Computed values

1. wurtzite ZnO (P63mc), -2.4% biaxial strain in the (0001) plane: HSE06@PBE calculated smallest direct gap 2.557 eV [observed: unstrained ZnO (hexagonal, P63mc): band gap = 3.35 eV]
2. D022 Al3Ti: DFT (LDA) (remark: without LO-TO splitting) highest phonon wavenumber at q = 0 (without LO–TO splitting) 354 cm-1
3. chalcopyrite InCuTe2: PET-OMAD-S (machine-learned potential) single-crystal elastic constant C44 25.79 GPa, isotropic Poisson ratio (VRH) 0.333, longitudinal wave velocity of the polycrystalline aggregate 3.467 km s⁻¹, aggregate shear-wave velocity VS 1.734 km s⁻¹, ΘD (elastic) 186.9 K [observed: Poisson's ratio = 0.313, longitudinal speed of sound = 3.516 km/s (polycrystal, 295 K, ultrasonic pulse-echo), transverse speed of sound = 1.85 km/s (at room temperature, by ultrasonic pulse-echo, on a polycrystal), Debye temperature = 195 K (chalcopyrite, calorimetric, 0 K value, low-temperature specific heat)]
4. tetragonal ordered Sc0.5Al0.5N (P4/mmm), +2.4% [110] uniaxial strain: DFT-PBEsol mean transverse strain ε_trans -0.537 %
5. hexagonal NbC (P-6m2), in the NbN lattice: SevenNet-l3i5 (machine-learned potential) wavenumber of the lowest-lying optical phonon at the Brillouin zone centre (negative if imaginary) 493.6 cm-1
6. CsCl-type AgLi (Pm-3m): DFT-PBEsol N(E) within ~0.2 eV of EF 0.294 states/eV per atom, average vF 9.078 10⁵ m/s, isotropically averaged Drude plasma energy 7.677 eV, mean ρ0 × λ over crystal directions 9.424 10⁻¹⁶ Ω m²
7. tetragonal Mo3Ti (P4/mmm): DFT-r2SCAN V/N 16 Å³/atom
8. D022 Al3Nb (I4/mmm): PET-MAD-S 1.6 (machine-learned potential) wavenumber of the lowest-lying optical phonon at the Brillouin zone centre (negative if imaginary) 184.1 cm-1
9. YLu2B6 (R-3m): WC (remark: doubtful: it includes the strain energy of another functional's geometry) formation energy referenced to the P6/mmm phases of YB2 and LuB2 8.520 meV/atom
10. trigonal SnPb2STe2 (P-3m1): DFT-PBEsol shear modulus (VRH average) 29.46 GPa, polycrystalline Young's modulus (Hill) 73.93 GPa, single-crystal elastic constant C11 88.15 GPa, single-crystal elastic constant C12 24.96 GPa, single-crystal elastic constant C13 38.83 GPa, single-crystal elastic constant C33 70.83 GPa
11. rhombohedral ordered Ga0.5Sc0.5N (R-3m), in the GaAlN2 lattice: DFT-PBEsol average nearest-neighbor distance 2.056 Å, mean Sc-site bond distance (CN = 6) 2.102 Å
12. wurtzite GaN (P63mc), -2.25% biaxial strain in the (0001) plane: HSE06@PBE calculated band gap Eg 3.3 eV [observed: unstrained GaN (hexagonal, P63mc): band gap = 3.4 eV]
13. Mg3In2 (R-3m): PET-OMAD-S (machine-learned potential) wavenumber of the lowest-lying optical phonon at the Brillouin zone centre (negative if imaginary) 74.91 cm-1
14. L12 ScAl3 (Pm-3m): SevenNet-0 (machine-learned potential) V/N 17 Å³/atom
15. rhombohedral TaMoC2 (R3m): r2SCAN+SOC V/N 13 Å³/atom
16. cubic Be2C (Fm-3m): DFT-HSE06 calculated smallest direct gap 5.163 eV